Crystal & Space group & Method & Atomic volume [Å³ per atom] & lab value \\
\hline
Ti₃Ga & Pm-3n, cubic & mBEEF & 16.2 & Ti3Ga (P63/mmc): volume 16.54 Å³/atom (diffraction) \\